{"compound": "GaGe2Sb", "space_group": "I-42d", "method": "hybrid DFT (HSE06)", "remark": "doubtful: it includes the strain energy of another functional's geometry", "E_form [eV atom⁻¹]": 0.0}
{"compound": "intermetallic Ti2Ru3RhAl2", "space_group": "I-4m2", "method": "DFT (r2SCAN)", "E_form [eV atom⁻¹]": -0.9}
{"compound": "Rb2MnCl5Br", "space_group": "I4mm", "method": "SCAN+rVV10", "remark": "doubtful: it includes the strain energy of another functional's geometry", "E_form [eV atom⁻¹]": -1.7}
{"compound": "strontium bismuth niobium oxide (Sr2BiNbO6)", "space_group": "R-3", "method": "SCAN", "remark": "doubtful: it includes the strain energy of another functional's geometry", "E_form [eV atom⁻¹]": -2.7}
{"compound": "intermetallic TiTaRu2", "space_group": "Cmcm", "method": "OFR2", "remark": "doubtful: it includes the strain energy of another functional's geometry", "E_form [eV atom⁻¹]": -0.5}
{"compound": "titanium palladium antimonide (Ti6PdSb2)", "space_group": "P-62m", "method": "LAK", "E_form [eV atom⁻¹]": -0.4}
{"compound": "magnesium zinc hafnium oxide (Mg3Zn3HfO8)", "space_group": "C2/m", "method": "optB88-vdW", "remark": "doubtful: it includes the strain energy of another functional's geometry", "E_form [eV atom⁻¹]": -2.5}
{"compound": "ordered GaAs0.8Sb0.2", "space_group": "Imm2", "method": "DFT (PBEsol)", "E_form [eV atom⁻¹]": -0.3}
{"compound": "Y2PBi", "space_group": "P4/nmm", "method": "hybrid DFT (HSE06)", "E_form [eV atom⁻¹]": -1.1}
{"compound": "lithium lutetium ruthenium hydride (LiLuRuH6)", "space_group": "F-43m", "method": "vdW-DF2", "E_form [eV atom⁻¹]": -0.6}
{"compound": "Ga2InN2As", "space_group": "P3m1", "method": "DFT (r2SCAN)", "E_form [eV atom⁻¹]": -0.1}
{"compound": "sodium indium lead oxide (NaInPbO4)", "space_group": "I-4", "method": "SCAN", "remark": "doubtful: it includes the strain energy of another functional's geometry", "E_form [eV atom⁻¹]": -1.2}
{"compound": "intermetallic Y2ZrZn", "space_group": "P4mm", "method": "MACE-MPA-0 (machine-learned potential)", "E_form [eV atom⁻¹]": -0.1}
{"compound": "MgGa2S3Te", "space_group": "P1", "method": "DFT (PBEsol)", "E_form [eV atom⁻¹]": -0.8}
{"compound": "Cd3Zn3Te5Se", "space_group": "Cm", "method": "vdW-DF2", "E_form [eV atom⁻¹]": -0.4}
{"compound": "intermetallic WTaNbAl9", "space_group": "Fmm2", "method": "DFT (r2SCAN)", "E_form [eV atom⁻¹]": -0.3}
{"compound": "gamma′-TiNi3", "method": "MS-PBEl", "E_form [eV atom⁻¹]": -0.5, "experiment": "TiNi3 (P63/mmc): formation enthalpy = -168.8 kJ/mol (298 K, direct synthesis calorimetry)"}
{"compound": "barium calcium selenide (Ba2CaSe3)", "space_group": "P-3m1", "method": "DFT (r2SCAN)", "E_form [eV atom⁻¹]": -2.3}
{"compound": "Sc3Br2ClI6", "space_group": "Cm", "method": "rVV10", "E_form [eV atom⁻¹]": -1.6}
{"compound": "BaSF", "space_group": "C2/m", "method": "SOGGA", "E_form [eV atom⁻¹]": -2.7}
{"compound": "Ba2TlIO6", "space_group": "R-3", "method": "hybrid DFT (HSE06)", "remark": "doubtful: it includes the strain energy of another functional's geometry", "E_form [eV atom⁻¹]": -1.6}
{"compound": "CaCl2", "space_group": "Pbcn", "method": "DFT (r2SCAN)", "E_form [eV atom⁻¹]": -2.7, "experiment": "CaCl2 (Pnnm): formation enthalpy = -190 kcal/mol"}
{"compound": "ordered Sn0.5Ge0.25Si0.25", "space_group": "Pmm2", "method": "rMS-RPBEl", "E_form [eV atom⁻¹]": 0.1}
{"compound": "LaYPtPd", "space_group": "F-43m", "method": "OFR2", "E_form [eV atom⁻¹]": -1.0}